DFT results

RuCo2Cu (space group Cm) by SevenNet-0 (machine-learned potential) -> bulk modulus 183 GPa
Hf4C3N (space group Pm-3m) by PET-OMat-S (machine-learned potential) -> bulk modulus 246 GPa
Lu2ScAlO6 (space group I4/m) by TPSS (remark: doubtful: it includes the strain energy of another functional's geometry) -> energy of formation -3.37 eV/atom
zinc-blende HgSe (space group F-43m) by PBEsol+D3(BJ)-ATM (remark: without LO-TO splitting) -> top optical phonon 133 cm-1; vs measured: highest zone-centre phonon 133 cm⁻¹ (90 K, Raman scattering)
CuInSiO4 (space group I2_12_12_1), at 3 GPa by rev-vdW-DF2 -> computed band gap 0.00 eV
ZnSiN2 (space group P3m1) by revPBE (remark: without LO-TO splitting) -> top optical phonon 986 cm-1
ZrNb5 (space group P2/m) by MACE-MPA-0 (machine-learned potential) (remark: without LO-TO splitting) -> top optical phonon 172 cm-1
SnGeSeTe, sheet by rSCAN (remark: doubtful) -> electron affinity 3.34 eV
Ag4Bi (space group Ccce) by r²SCAN+rVV10 -> density of states within about 0.2 eV of the Fermi level 0.301 states/eV per atom
Mg2Zn3O5 (space group Imm2) by PET-OMAD-S (machine-learned potential) -> volume 11.9 Å³/atom
LuAlO3 (space group Imma) by r2SCAN -> volume 9.9 Å³/atom
TaAs (space group P-62m) by r2SCAN -> density of states within about 0.2 eV of the Fermi level 0.344 states/eV per atom
Na4LiBr5 (space group I4/mmm) by PBEsol -> computed smallest direct gap 3.917 eV
CaS (space group P6_3/mmc) by GW (G0W0@PBE) -> computed band gap 4.41 eV; vs measured: CaS (Fm-3m): band gap 4.43 eV (roughly, an indirect gap between Γ and X, at an unstated temperature)
InPS4 (space group I-4) by LDA -> bulk modulus 27 GPa
Ga3AlAsSb3 (space group P3m1), +2% biaxial strain in the (10-10) plane by MACE-MPA-0 (machine-learned potential) -> energy relative to the unstrained cell 6.918 meV/atom, mean in-plane stress, positive in tension 1.905 GPa